Computed values

r²SCAN gives Rh substituting for Ir (site 1 of 3) in MgSc6Ir5 (C2/m) (1 in 10) a unit cell dimension a of 7.926 Å, a lattice constant b of 13.86 Å, a cell length c of 4.598 Å, a mean dopant–neighbour distance over the 14 closest atoms of 3.002 Å and a change in cell volume per atom of 0.110 %.
r²SCAN gives a substitutional Zn impurity at the Cu site in Zr$_2$CuS$_4$ (I4$_1$/amd, tetragonal) (1 in 4) a unit cell dimension a of 7.374 Å, a cell length c of 10.41 Å, a mean dopant–neighbour distance over the 4 closest atoms of 2.315 Å and a change in cell volume per atom of 0.611 %.
r²SCAN gives cubic BaSnO$_3$ (Pm$\bar{3}$m, cubic) a unit cell dimension a of 4.131 Å. Measurements on it find a = 4.117 Å (cubic).
rev-vdW-DF2 gives a substitutional As impurity at the Te site in ordered InTe$_{0.5}$Se$_{0.5}$ (P$\bar{6}$m2, hexagonal) (12.5% As) a unit cell dimension a of 4.231 Å, a cell length c of 16.70 Å, a mean dopant–neighbour distance over the 3 closest atoms of 2.624 Å and a change in cell volume per atom of -1.409 %.
r²SCAN gives a two-dimensional structure of ordered GaTe$_{0.5}$S$_{0.5}$ a unit cell dimension a of 3.855 Å and a thickness d from the bottommost to the topmost atom of 4.742 Å.
r²SCAN gives Sc$_3$TiN$_4$ (Cmmm, orthorhombic) a unit cell dimension a of 6.259 Å, a lattice constant b of 8.834 Å and a cell length c of 3.122 Å.
r²SCAN gives BaRh2GaAs (I4mm) a unit cell dimension a of 4.201 Å, a cell length c of 12.10 Å, a ρ$_{calc}$ of 7.586 g/cm³, a mean nearest-neighbour distance of 2.629 Å and a shortest nearest-neighbor distance of 2.422 Å.
GGA-PBEsol predicts that a substitutional Ga impurity at the Fe site in Fe$_3$Sn (P6$_3$/mmc, hexagonal) (1 in 18) has a unit cell dimension a of 5.395 Å, a cell length c of 4.253 Å, a mean dopant–neighbour distance over the 12 closest atoms of 2.700 Å and a change in cell volume per atom of 1.502 %.
HSE predicts that Bi substituting for Po in FrLiZnPo2 (I-4m2) (1 in 10) has a unit cell dimension a of 4.606 Å, a cell length c of 16.50 Å, a mean dopant–neighbour distance over the 4 closest atoms of 2.878 Å and a change in cell volume per atom of 0.177 %.
GGA-PBEsol predicts that Fe$_4$Pt$_5$Ni (P4/mmm, tetragonal) has a unit cell dimension a of 2.684 Å, a cell length c of 18.45 Å, a ρ$_{calc}$ of 15.71 g/cm³, a mean nearest-neighbour distance of 2.643 Å and a shortest nearest-neighbor distance of 2.627 Å.
r²SCAN gives anti-ThCr2Si2-type La$_2$BiO$_2$ a unit cell dimension a of 4.077 Å and a cell length c of 14.23 Å. Experiment gives it a = 4.084 Å (powder).
r²SCAN gives a substitutional Be impurity at the Ge site in Cu$_2$GeS$_3$ (Imm2, orthorhombic) (1 in 5) a unit cell dimension a of 3.644 Å, a lattice constant b of 11.06 Å, a cell length c of 5.323 Å, a mean dopant–neighbour distance over the 4 closest atoms of 2.138 Å and a change in cell volume per atom of -2.346 %.
r²SCAN gives a substitutional Pb impurity at the In site (5-fold site) in Ba$_2$Au$_4$In$_3$Sb (C222, orthorhombic) (1 in 9) a unit cell dimension a of 6.963 Å, a lattice constant b of 6.967 Å, a cell length c of 11.04 Å, a mean dopant–neighbour distance over the 5 closest atoms of 2.871 Å and a change in cell volume per atom of 0.518 %.
r²SCAN gives a two-dimensional structure of ordered Hf$_{0.6}$Zr$_{0.4}$Se$_2$ a unit cell dimension a of 3.798 Å, a lattice constant b of 16.50 Å and a thickness d from the bottommost to the topmost atom of 3.131 Å.
HSE predicts that a substitutional Cu impurity at the Ga site (4-fold site) in β-Ga$_2$O$_3$ (C2/m, monoclinic) (1 in 12) has a unit cell dimension a of 12.24 Å, a lattice constant b of 3.032 Å, a cell length c of 5.859 Å, a mean dopant–neighbour distance over the 4 closest atoms of 1.861 Å and a change in cell volume per atom of 0.060 %.
r²SCAN predicts that Ge substituting for Al (site 1 of 2) in Ga3Al2BAs6 (P3m1) (1 in 6) has a unit cell dimension a of 3.927 Å, a cell length c of 19.31 Å, a mean dopant–neighbour distance over the 4 closest atoms of 2.486 Å and a change in cell volume per atom of 0.662 %.
r²SCAN predicts that a substitutional Ba impurity at the Sr site in SrCu$_2$B$_2$O$_6$ (I4/mcm, tetragonal) (1 in 4) (remark: not the ground state) has a unit cell dimension a of 9.040 Å, a cell length c of 6.801 Å, a mean dopant–neighbour distance over the 8 closest atoms of 2.741 Å and a change in cell volume per atom of 2.840 %.
r²SCAN predicts that ScNiSi3 (Cmmm) has a unit cell dimension a of 3.832 Å, a lattice constant b of 20.61 Å and a cell length c of 3.821 Å.
r²SCAN predicts that a substitutional Zn impurity at the Al site (8-fold site) in BaGa$_4$Al$_3$ (P4/mmm, tetragonal) (1 in 12) has a unit cell dimension a of 4.682 Å, a cell length c of 7.808 Å, a mean dopant–neighbour distance over the 8 closest atoms of 2.649 Å and a change in cell volume per atom of -0.772 %.
r²SCAN predicts that NbSi (P2$_1$3, cubic) has a unit cell dimension a of 5.044 Å.
r²SCAN predicts that a substitutional Au impurity at the Mn site in thortveitite-type Mn$_2$P$_2$O$_7$ (1 in 8) (remark: not the ground state) has a unit cell dimension a of 6.691 Å, a lattice constant b of 8.605 Å, a cell length c of 4.536 Å, a mean dopant–neighbour distance over the 6 closest atoms of 2.449 Å and a change in cell volume per atom of 0.890 %.
r²SCAN predicts that Bi substituting for Te in Ag5PO4Te (P4/nmm) (1 in 4) has a unit cell dimension a of 6.952 Å, a cell length c of 7.439 Å, a mean dopant–neighbour distance over the 4 closest atoms of 2.777 Å and a change in cell volume per atom of -0.279 %.
r²SCAN predicts that YScCr$_2$O$_8$ (I$\bar{4}$m2, tetragonal) has a unit cell dimension a of 6.953 Å, a cell length c of 6.144 Å, a ρ$_{calc}$ of 4.091 g/cm³, a mean nearest-neighbour distance of 1.780 Å and a shortest nearest-neighbor distance of 1.678 Å.
r²SCAN predicts that Ti$_5$NbCo$_6$ (C2/m, monoclinic) has a unit cell dimension a of 7.681 Å, a lattice constant b of 11.73 Å and a cell length c of 4.049 Å.